Simulation summary

## CaAlGa3O7 (P1)
DFT-r2SCAN results
density: 4.057 g/cm³
mean distance to the nearest neighbour: 1.834 Å
lattice constant a: 5.575 Å
lattice constant b: 7.931 Å
lattice constant c: 7.947 Å
mean distance from Ga to its 4 nearest neighbours: 1.845 Å

## V2CuSi (P4/mmm)
DFT-r2SCAN results
density: 6.471 g/cm³
mean distance to the nearest neighbour: 2.511 Å
lattice constant a: 3.552 Å
lattice constant c: 3.937 Å
mean distance from the Si site to its 12 nearest neighbours: 2.605 Å

## MoNiAl (Imma)
DFT-r2SCAN results
density: 7.756 g/cm³
mean distance to the nearest neighbour: 2.511 Å
lattice constant a: 4.752 Å
lattice constant b: 4.914 Å
lattice constant c: 6.662 Å
mean distance from the Al site to its 6 nearest neighbours: 2.410 Å

## Cd3ZnO4 (Pm)
DFT-r2SCAN results
density: 6.441 g/cm³
mean distance to the nearest neighbour: 2.078 Å
lattice constant a: 5.604 Å
lattice constant b: 3.491 Å
lattice constant c: 6.148 Å
β of the conventional cell: 90.40 °

## Mn5Ge (P-3m1)
DFT-r2SCAN results
density: 6.473 g/cm³
mean distance to the nearest neighbour: 2.628 Å
lattice constant a: 4.344 Å
lattice constant c: 5.452 Å
mean distance from the Mn site to its first shell of neighbours: 2.779 Å

## ZnAgIn (P4/nmm)
DFT-r2SCAN results
density: 8.485 g/cm³
mean distance to the nearest neighbour: 2.741 Å
lattice constant a: 3.668 Å
lattice constant c: 8.379 Å
mean distance from the Zn site to its 10 nearest neighbours: 2.893 Å

## Sc6SiGe2Se3 (C2/m)
DFT-r2SCAN results
density: 4.522 g/cm³
mean distance to the nearest neighbour: 2.721 Å
lattice constant a: 6.696 Å
lattice constant b: 11.59 Å
lattice constant c: 6.810 Å
β of the conventional cell: 109.1 °

## Hf4PdAg (Cmmm)
DFT-r2SCAN results
density: 12.95 g/cm³
mean distance to the nearest neighbour: 2.942 Å
lattice constant a: 4.518 Å
lattice constant b: 11.66 Å
lattice constant c: 4.520 Å
mean distance from the Hf site to its 12 nearest neighbours: 3.065 Å

## CaMgPd2Ge2 (P-3m1)
DFT-r2SCAN results
density: 6.186 g/cm³
mean distance to the nearest neighbour: 2.673 Å
lattice constant a: 4.330 Å
lattice constant c: 6.984 Å
mean distance from the Ge site to its 10 nearest neighbours: 2.862 Å

## Ti4Al3 (P6/mmm)
DFT-r2SCAN results
density: 3.997 g/cm³
mean distance to the nearest neighbour: 2.574 Å
lattice constant a: 5.148 Å
lattice constant c: 4.932 Å
mean distance from the Ti site to its first shell of neighbours: 2.972 Å

## YMoGe (P4/nmm)
DFT-PBEsol results
density: 7.385 g/cm³
mean distance to the nearest neighbour: 2.742 Å
lattice constant a: 3.887 Å
lattice constant c: 7.664 Å
mean distance from the Mo site to its 8 nearest neighbours: 2.709 Å

## Nd3InN (Pm-3m)
DFT-PBEsol results
density: 8.009 g/cm³
mean distance to the nearest neighbour: 2.644 Å
lattice constant a: 4.883 Å
mean distance from the In site to its 12 nearest neighbours: 3.453 Å
experiment: a = 4.98 Å (X-ray powder diffraction)

## MgGePN (I212121)
DFT-r2SCAN results
density: 3.659 g/cm³
mean distance to the nearest neighbour: 2.086 Å
lattice constant a: 5.186 Å
lattice constant b: 5.302 Å
lattice constant c: 9.369 Å
mean distance from P to its 4 nearest neighbours: 2.362 Å

## W2CSe2 (R-3m)
r²SCAN+D3(BJ) results
density: 10.59 g/cm³
mean distance to the nearest neighbour: 2.344 Å
lattice constant a: 3.343 Å
lattice constant c: 26.14 Å
mean distance from the W site to its 3 nearest neighbours: 2.172 Å

## AlVW (P3m1)
DFT-r2SCAN results
density: 9.876 g/cm³
mean distance to the nearest neighbour: 2.634 Å
lattice constant a: 4.351 Å
lattice constant c: 2.684 Å
mean distance from the Al site to its 14 nearest neighbours: 2.840 Å

## MgLaAgSi2 (I-4m2)
DFT-r2SCAN results
density: 5.323 g/cm³
mean distance to the nearest neighbour: 2.664 Å
lattice constant a: 4.312 Å
lattice constant c: 10.98 Å
mean distance from the Ag site to its 4 nearest neighbours: 2.664 Å

## V4MgC2Sb (P-6m2)
DFT-r2SCAN results
density: 5.713 g/cm³
mean distance to the nearest neighbour: 2.253 Å
lattice constant a: 3.102 Å
lattice constant c: 13.04 Å
mean distance from the Mg site to its 12 nearest neighbours: 3.063 Å

## Mg4SnSiO8 (I-4)
DFT-r2SCAN results
density: 3.543 g/cm³
mean distance to the nearest neighbour: 1.833 Å
lattice constant a: 7.162 Å
lattice constant c: 6.798 Å
mean distance from the Mg site to its 4 nearest neighbours: 1.973 Å

## FeGeF6 (R-3)
DFT-r2SCAN results
density: 4.142 g/cm³
mean distance to the nearest neighbour: 1.837 Å
lattice constant a: 5.007 Å
lattice constant c: 13.43 Å
mean distance from the Ge site to its 6 nearest neighbours: 1.805 Å

## half-Heusler TiPtGe (F-43m), biaxial ε∥ = +3%, (110) plane
DFT-r2SCAN results
density: 9.632 g/cm³
mean distance to the nearest neighbour: 2.582 Å
shortest distance from Ge to its first shell of neighbours: 2.584 Å
longest distance from Ge to its first shell of neighbours: 2.629 Å
strain normal to the (110) plane: -2.602 %

## La5YAu4Ga2 (I4mm)
DFT-r2SCAN results
density: 9.031 g/cm³
mean distance to the nearest neighbour: 3.193 Å
lattice constant a: 5.272 Å
lattice constant c: 22.63 Å
mean distance from the Ga site to its 14 nearest neighbours: 3.442 Å

## Ge4SiC3 (P3m1)
DFT-r2SCAN results
density: 5.040 g/cm³
mean distance to the nearest neighbour: 1.912 Å
lattice constant a: 3.100 Å
lattice constant c: 14.04 Å
mean distance from the Si site to its 3 nearest neighbours: 1.875 Å

## Mn2FeGa (F-43m), biaxial ε∥ = -2%, (001) plane
DFT-r2SCAN results
density: 7.873 g/cm³
mean distance to the nearest neighbour: 2.528 Å
shortest distance from Mn to its first shell of neighbours: 2.528 Å
longest distance from Mn to its first shell of neighbours: 2.528 Å
strain normal to the (001) plane: 3.612 %

## Zr3RuPd2Al3 (P-62m)
DFT-r2SCAN results
density: 7.002 g/cm³
mean distance to the nearest neighbour: 2.613 Å
lattice constant a: 6.578 Å
lattice constant c: 4.231 Å
mean distance from the Ru site to its 9 nearest neighbours: 2.656 Å